crystal	symmetry	system	method	remark	result	measured
Al3P2As	P3m1	-	PBE	-	static relative permittivity 10.8	-
tin	Imma	-4.5% isotropic strain within the (001) plane	r2SCAN	-	mean atomic volume 26.3 Å³ per atom	unstrained Sn (I41/amd): volume = 27.06 Å³/atom (298 K, diffraction)
NaKGeF6	F-43m	-	PBEsol	-	VRH shear modulus G 18.90 GPa; Hill-averaged Young's modulus 48.17 GPa; C11 72.06 GPa; C12 17.37 GPa; C44 14.70 GPa	-
fcc iridium	Fm-3m	-	PBE	-	mean atomic volume 14.4 Å³ per atom	volume = 14.15 Å³/atom (diffraction)
B33 PtHf	-	-	PET-OMAD-S (machine-learned potential)	-	lowest optical phonon frequency at Γ (imaginary shown as negative) 92.79 1/cm	-
Na5Cl4Br	I4/mmm	on the lattice of Ag5Cl4Br	PBEsol	-	mean nearest-neighbour (NN) spacing 2.701 Å; mean bond length between the Na site and its 6 nearest neighbours 2.749 Å	-
ZnIn2Se4	I-4	+0.75% biaxial strain in the (001) plane	PBEsol	-	mean atomic volume 26.6 Å³ per atom	unstrained ZnIn2Se4 (I-4): volume = 26.60 Å³/atom (diffraction)
PdIrGeSi	Pm	+1.2% isotropic strain within the (100) plane	LDA	-	density of states within about 0.2 eV of the Fermi energy 0.172 states/eV per atom; energy difference ΔE with respect to the unstrained lattice 3.990 meV atom⁻¹; mean biaxial stress (tension positive) 3.656 GPa	-
ordered Sn0.2Si0.8C	Cm	-	PBE0+D3(BJ)-ATM	-	calculated band gap 2.55 eV	-
GaBNSb	P-6m2	at the lattice parameters of AlBNSb	LDA	-	calculated band gap 0.00 eV	-
Rh4NiCoS8	F-43m	-	r2SCAN	doubtful	density of states within about 0.4 eV of the Fermi energy 0.461 states/eV per atom; spin polarization near the Fermi level 24.69 %; highest spin moment of any atom 1.688 μ_B	-
Ni2InSb	Pmn21	-0.75% uniaxial strain along [010]	PBE	-	mean atomic volume 17.1 Å³ per atom	-
Mg2CaSb2	P-3m1	-	PBE	-	mean atomic volume 28.9 Å³ per atom	volume = 28.51 Å³/atom (diffraction)
Mg3SeTe2	Imm2	-	HSE06+D3(BJ)	-	calculated lowest direct bandgap 3.057 eV	-
aluminum sulfide	Cc	-	PBEsol	-	lowest optical phonon frequency at Γ (imaginary shown as negative) 71.40 1/cm; mean clamped-ion dielectric constant 5.134; direction-averaged n(0) 2.266	-
CeOTe	F-43m	-	PBEsol	-	volumetric mass density 6.474 g/cm^3; mean nearest-neighbour (NN) spacing 2.870 Å; length of lattice vector a 6.627 Å; mean bond length between the Te site and its 4 nearest neighbours 2.870 Å	-
wurtzite gallium nitride	P63mc	+4.5% shear, axes [1-100] and [0001]	PET-OMat-S (machine-learned potential)	-	lowest optical phonon frequency at Γ (imaginary shown as negative) 137.9 1/cm	-
ordered Ga0.8Al0.2N	I-4m2	+1.5% isotropic strain within the (100) plane	PBEsol	-	mean atomic volume 11.6 Å³ per atom	-
hexagonal Rb3Sb	P63/mmc	-	PBEsol	-	mean atomic volume 47.6 Å³ per atom	-
cubic perovskite lanthanum aluminate	-	+4.5% isotropic strain within the (111) plane	PBE	doubtful	hole conductivity effective mass (directional harmonic mean) 0.968 m_e	-
PbFCl-type zirconium oxysulfide	-	+3% strain applied along the [110] axis	r2SCAN	-	hole conductivity effective mass (directional harmonic mean) 0.521 m_e; energy difference ΔE with respect to the unstrained lattice 9.114 meV atom⁻¹; uniaxial stress (+ tensile, − compressive) 6.959 GPa	-
AgLi2Cl3	Immm	-	PBEsol	-	vt (polycrystal) 2.103 km/s; Debye temperature (elastic) 268.2 K	-
RuReTi2	Fm-3m	-	PBE	without LO-TO splitting	top zone-centre optical mode 284 1/cm	-
ordered Na0.5Li0.5O4Cl	Amm2	(100) in-plane biaxial strain of +2.4%, no out-of-plane cell relaxation	PBE	-	energy difference ΔE with respect to the unstrained lattice 0.305 meV atom⁻¹; mean biaxial stress (tension positive) 0.624 GPa	-